DFT results

[HSE06] MgO2 (Pa-3), Ag substituting for Mg, 1 in 16: calculated widest gap near the Fermi level = 3.587 eV, calculated gap between filled and empty levels = 1.309 eV, net spin moment of the cell = 1 μB, largest spin moment on one atom = 0.478 μB; vs expt.: MgO2 (Pa-3): optical gap = 4.41 eV (nanostructure, UV-Vis absorption)
[r2SCAN] RbTlBr3 (R-3), Sn substituting for Tl (site 1 of 2), 1 in 6: calculated widest gap near the Fermi level = 2.007 eV, calculated gap between filled and empty levels = 0.000 eV
[HSE06] SnSi₅C₆ (Pmm2, No. 25): calculated widest gap near the Fermi level = 1.650 eV, calculated gap between filled and empty levels = 1.650 eV
[LDA] RbTlCdSe2 (C2/m), Pb substituting for Tl, 25% Pb: calculated widest gap near the Fermi level = 0.966 eV, calculated gap between filled and empty levels = 0.000 eV
[HISS] SrMn₂Sb₂ (P3̄m1, No. 164): calculated widest gap near the Fermi level = 1.142 eV, calculated gap between filled and empty levels = 1.142 eV, largest spin moment on one atom = 4.608 μB
[SCAN+rVV10] BaCa₂As₂O₈ (R3̄, No. 148), neutral missing calcium atom, 26-atom supercell: calculated widest gap near the Fermi level = 4.135 eV, calculated gap between filled and empty levels = 0.000 eV
[mBEEF] In2Ga6Se7S (P3m1): calculated widest gap near the Fermi level = 1.274 eV, calculated gap between filled and empty levels = 1.274 eV
[CAM-B3LYP] Rb₂AcLaS₄ (P2/m, No. 10), antimony dopant on a sulfur site (next to 2 Ac, 1 La and 3 Rb), 1-in-16 replacement (remark: doubtful): calculated widest gap near the Fermi level = 3.808 eV